{"formula": "Sr5Tl3", "sg": "I4/mcm, tetragonal", "xc": "r2SCAN+rVV10", "maximum local moment m_max [μB]": 0.19, "magnetization [T]": 0.00, "abs((N_↑ − N_↓)/(N_↑ + N_↓)) at EF [%]": 0.00, "E(lowest non-FM order) − E(FM) [meV per magnetic atom]": -8}
{"formula": "Gd2BiI2", "sg": "P-3m1, trigonal", "xc": "r2SCAN+rVV10", "maximum local moment m_max [μB]": 7.13, "magnetization [T]": 0.00, "abs((N_↑ − N_↓)/(N_↑ + N_↓)) at EF [%]": 0.00, "E(lowest non-FM order) − E(FM) [meV per magnetic atom]": -17}
{"formula": "Ca2NiAlO5", "sg": "Ima2, orthorhombic", "xc": "r²SCAN", "maximum local moment m_max [μB]": 1.01, "magnetization [T]": 0.11, "abs((N_↑ − N_↓)/(N_↑ + N_↓)) at EF [%]": 100, "E(lowest non-FM order) − E(FM) [meV per magnetic atom]": 14}
{"formula": "TaCd8Zn7Si16P32", "sg": "I-4, tetragonal", "xc": "r2SCANh", "remark": "the magnetic order is undecided", "maximum local moment m_max [μB]": 0.38, "magnetization [T]": 0.01}
{"formula": "Sc7Co2Te2", "sg": "Imm2, orthorhombic", "xc": "r²SCAN", "maximum local moment m_max [μB]": 0.31, "magnetization [T]": 0.00, "abs((N_↑ − N_↓)/(N_↑ + N_↓)) at EF [%]": 0.00, "E(lowest non-FM order) − E(FM) [meV per magnetic atom]": -8}
{"formula": "La3Os2O10", "sg": "C2/m, monoclinic", "xc": "r²SCAN", "maximum local moment m_max [μB]": 0.67, "magnetization [T]": 0.00, "E(lowest non-FM order) − E(FM) [meV per magnetic atom]": -3}
{"formula": "Y3Sc", "sg": "P6_3/mmc, hexagonal", "xc": "r²SCAN", "maximum local moment m_max [μB]": 0.56, "magnetization [T]": 0.26, "abs((N_↑ − N_↓)/(N_↑ + N_↓)) at EF [%]": 4, "E(lowest non-FM order) − E(FM) [meV per magnetic atom]": 8}
{"formula": "MnFeGa2", "sg": "I4/mmm, tetragonal", "xc": "r²SCAN", "maximum local moment m_max [μB]": 3.44, "magnetization [T]": 0.00, "abs((N_↑ − N_↓)/(N_↑ + N_↓)) at EF [%]": 0.00, "E(lowest non-FM order) − E(FM) [meV per magnetic atom]": -37}
{"formula": "In24HfAs7Se24", "sg": "P1, triclinic", "xc": "r2SCAN+rVV10", "remark": "the magnetic order is undecided", "maximum local moment m_max [μB]": 0.12, "magnetization [T]": 0.01}
{"formula": "Y3MnCo8", "sg": "R-3m, rhombohedral", "xc": "r²SCAN", "maximum local moment m_max [μB]": 3.25, "magnetization [T]": 0.90, "abs((N_↑ − N_↓)/(N_↑ + N_↓)) at EF [%]": 63, "E(lowest non-FM order) − E(FM) [meV per magnetic atom]": 63}
{"formula": "CrSnSbO6", "sg": "P4_2nm, tetragonal", "xc": "HSE06", "remark": "the magnetic order is undecided", "maximum local moment m_max [μB]": 2.47, "magnetization [T]": 0.00, "E(lowest non-FM order) − E(FM) [meV per magnetic atom]": -1}
{"formula": "AuCr7N16", "sg": "Amm2, orthorhombic", "xc": "r²SCAN", "maximum local moment m_max [μB]": 1.95, "magnetization [T]": 0.11, "abs((N_↑ − N_↓)/(N_↑ + N_↓)) at EF [%]": 8}
{"formula": "W2FeB2", "sg": "P4/mbm", "xc": "r²SCAN", "maximum local moment m_max [μB]": 2.39, "magnetization [T]": 0.00, "abs((N_↑ − N_↓)/(N_↑ + N_↓)) at EF [%]": 0.00, "E(lowest non-FM order) − E(FM) [meV per magnetic atom]": -64}
{"formula": "Zn17VW18N36", "sg": "P-3m1", "xc": "r²SCAN", "maximum local moment m_max [μB]": 2.12, "magnetization [T]": 0.00, "E(lowest non-FM order) − E(FM) [meV per magnetic atom]": -1}
{"formula": "Fe13Ge2", "sg": "C2/m, monoclinic", "xc": "r²SCAN", "maximum local moment m_max [μB]": 2.78, "magnetization [T]": 2.18, "abs((N_↑ − N_↓)/(N_↑ + N_↓)) at EF [%]": 28, "E(lowest non-FM order) − E(FM) [meV per magnetic atom]": 80}
{"formula": "DyZrSb", "sg": "I4/mmm, tetragonal", "observed": "ordered moment 4.6 μB (powder, for Dy, 2 K, neutron diffraction)", "xc": "r²SCAN", "remark": "4f moments left out; the magnetic order is undecided", "maximum local moment m_max [μB]": 0.23, "magnetization [T]": 0.00, "abs((N_↑ − N_↓)/(N_↑ + N_↓)) at EF [%]": 0.00, "E(lowest non-FM order) − E(FM) [meV per magnetic atom]": -2}
{"formula": "MnSn2", "sg": "I4/mcm, tetragonal", "observed": "ordered moment 2.33 μB (for Mn)", "xc": "r²SCAN", "maximum local moment m_max [μB]": 3.60, "magnetization [T]": 0.00, "abs((N_↑ − N_↓)/(N_↑ + N_↓)) at EF [%]": 0.00, "E(lowest non-FM order) − E(FM) [meV per magnetic atom]": -74}
{"formula": "AgCr(SO4)2", "sg": "C2/m, monoclinic", "xc": "r²SCAN", "maximum local moment m_max [μB]": 2.40, "magnetization [T]": 0.00, "E(lowest non-FM order) − E(FM) [meV per magnetic atom]": -4}
{"formula": "NiMnP2O7", "sg": "C2", "xc": "r2SCAN+U", "maximum local moment m_max [μB]": 4.24, "magnetization [T]": 0.00, "E(lowest non-FM order) − E(FM) [meV per magnetic atom]": -3}
{"formula": "VI2Br", "sg": "C2/m, monoclinic", "xc": "r2SCAN+rVV10", "remark": "the magnetic order is undecided", "maximum local moment m_max [μB]": 1.91, "magnetization [T]": 0.18, "E(lowest non-FM order) − E(FM) [meV per magnetic atom]": 0.0}
{"formula": "CaZn15V16O48", "sg": "P1, triclinic", "xc": "r2SCAN+U", "remark": "the magnetic order is undecided", "maximum local moment m_max [μB]": 0.81, "magnetization [T]": 0.21, "E(lowest non-FM order) − E(FM) [meV per magnetic atom]": 0.0}
{"formula": "SrW2O6", "sg": "C2/m, monoclinic", "xc": "r2SCAN+U", "remark": "the magnetic order is undecided", "maximum local moment m_max [μB]": 0.45, "magnetization [T]": 0.18, "E(lowest non-FM order) − E(FM) [meV per magnetic atom]": 0.0}
{"formula": "CrPd16Si15", "sg": "Cm, monoclinic", "xc": "r²SCAN", "maximum local moment m_max [μB]": 3.71, "magnetization [T]": 0.00, "abs((N_↑ − N_↓)/(N_↑ + N_↓)) at EF [%]": 0.00, "E(lowest non-FM order) − E(FM) [meV per magnetic atom]": -5}
{"formula": "Mn2AlCr3S8", "sg": "R-3m", "xc": "r²SCAN", "maximum local moment m_max [μB]": 4.13, "magnetization [T]": 0.00, "E(lowest non-FM order) − E(FM) [meV per magnetic atom]": -8}
{"formula": "ScCo47Ga16", "sg": "Fmm2, orthorhombic", "xc": "r²SCAN", "maximum local moment m_max [μB]": 2.18, "magnetization [T]": 1.21, "abs((N_↑ − N_↓)/(N_↑ + N_↓)) at EF [%]": 47, "E(lowest non-FM order) − E(FM) [meV per magnetic atom]": 19}
{"formula": "Co2BeSi", "sg": "P4/mmm", "xc": "r²SCAN", "maximum local moment m_max [μB]": 0.43, "magnetization [T]": 0.00, "abs((N_↑ − N_↓)/(N_↑ + N_↓)) at EF [%]": 0.00, "E(lowest non-FM order) − E(FM) [meV per magnetic atom]": -9}
{"formula": "Ba24NbMo7O48", "sg": "P1", "xc": "r²SCAN", "remark": "the magnetic order is undecided", "maximum local moment m_max [μB]": 0.54, "magnetization [T]": 0.01, "E(lowest non-FM order) − E(FM) [meV per magnetic atom]": 0.0}
{"formula": "KYMnWO6", "sg": "P2_1, monoclinic", "xc": "r²SCAN", "maximum local moment m_max [μB]": 4.05, "magnetization [T]": 0.00, "E(lowest non-FM order) − E(FM) [meV per magnetic atom]": -9}
{"formula": "12R-Rb2LiFeF6", "sg": "R-3m, rhombohedral", "xc": "r2SCAN+U", "remark": "the magnetic order is undecided", "maximum local moment m_max [μB]": 4.11, "magnetization [T]": 0.00, "E(lowest non-FM order) − E(FM) [meV per magnetic atom]": 0.0}
{"formula": "monoclinic Gd2O3", "xc": "r²SCAN", "maximum local moment m_max [μB]": 6.85, "magnetization [T]": 0.00, "E(lowest non-FM order) − E(FM) [meV per magnetic atom]": -5}
{"formula": "Ta6Fe7", "sg": "R3m", "xc": "r²SCAN", "maximum local moment m_max [μB]": 2.75, "magnetization [T]": 0.15, "abs((N_↑ − N_↓)/(N_↑ + N_↓)) at EF [%]": 29, "E(lowest non-FM order) − E(FM) [meV per magnetic atom]": -76.5}
{"formula": "Ta44CrB90", "sg": "C2/m", "xc": "r²SCAN", "remark": "the magnetic order is undecided", "maximum local moment m_max [μB]": 2.73, "magnetization [T]": 0.03, "abs((N_↑ − N_↓)/(N_↑ + N_↓)) at EF [%]": 2}